Calculated properties

Measurements on Si3N4 (Fd-3m) find a formation enthalpy of -776 kJ/mol (powder, oxide melt drop solution calorimetry). Calculations on gamma-Si₃N₄ (Fd3̄m) with r2SCAN+rVV10 yield a formation energy of -1.21 eV/atom. Calculations on RbIr₄In₆ (P6̄m2) with r2SCAN+rVV10 yield a formation energy of -0.12 eV/atom. With DFT (r2SCAN), we obtain for MnN (P4/mmm) a formation energy of -0.49 eV/atom. Calculations on Ag₃Mg₄In₂AlS₁₀ (C2) with DFT (r2SCAN) yield a formation energy of -1.06 eV/atom. Calculations on TaS3 (P21/m) with r2SCAN+rVV10 yield a formation energy of -0.92 eV/atom. Calculations on Ca3Y2O6 (P-3m1) with DFT (r2SCAN) yield a formation energy of -3.46 eV/atom. With DFT (r2SCAN), we obtain for MnAl2Ge (P4/nmm) a formation energy of -0.01 eV/atom. With DFT (r2SCAN), we obtain for CsTi₂TaS₆ (P6̄2m) a formation energy of -1.55 eV/atom. With r2SCAN+rVV10, we obtain for NbOI3 (C2) a formation energy of -1.21 eV/atom. Calculations on PmCo₂Si₂ (I4/mmm) with DFT (r2SCAN) yield a formation energy of -0.72 eV/atom. With r2SCAN+rVV10, we obtain for Nb(SeO₃)F₃ (R3̄) a formation energy of -2.30 eV/atom. With DFT (r2SCAN), we obtain for InAs₃O₉ (P2₁/c) a formation energy of -1.36 eV/atom.